First-principles data

When zircon-type YAsO4 is calculated with revPBE+D3, the mean atomic volume is 13.2 Å³/atom. In the lab, it shows a volume of 12.40 Å³/atom (diffraction).